- MnRuAs (P-62m), at 6 GPa: PBEsol length of lattice vector a 6.385 angstrom, length of lattice vector c 3.525 angstrom, volumetric mass density 9.244 g/cm³, mean nearest-neighbour (NN) spacing 2.467 angstrom, d_min(Ru–first shell) 2.405 angstrom, longest center-to-vertex distance in the Ru coordination polyhedron 2.412 angstrom; vs experimental value: MnRuAs (P-62m) at ambient pressure: a = 6.518, c = 3.619 Å